First-principles data

We ran r2SCAN+U on CuMgFeO3 (Pbca) and found that its V/N is 11 Å³/atom.
When MgNi2H3 (Cmce) is calculated with DFT (r2SCAN), the reaction energy for H2 evolution is 0.33 eV per molecule and the relative mass loss Δm/m0 for the first H2 release step is 0.70 %.
We ran r2SCAN+rVV10 on Hg3Cd2Te5 (P3m1) and found that its V/N is 35 Å³/atom.
We ran r2SCAN+U on YVO3 (P63mc) and found that its V/N is 13 Å³/atom. Experimentally, YVO3 (Pnma) has a volume of 11.14 Å³/atom (diffraction).
We ran DFT (r2SCAN) on the (110) face of Mn4Rh2IrPt (I4/mmm) and found that its E_surf is 2.3 J/m².
We ran DFT (r2SCAN) on ScAlTiO5 (P-1) and found that its crystal density is 3.64 g cm⁻³, its energy relative to the most stable decomposition products is 58 meV atom⁻¹ and its cohesive energy Ec is 6.74 eV/atom.
We ran DFT (r2SCAN) on Fe2Ga2Ge3 (C222) and found that its crystal density is 6.23 g cm⁻³, its energy relative to the most stable decomposition products is 59 meV atom⁻¹, its cohesive energy Ec is 3.81 eV/atom and its DOS at the Fermi level is 0.31 per eV per atom.
We ran DFT (r2SCAN) on CaCo3Cu5 (P2/m) and found that its V/N is 13 Å³/atom.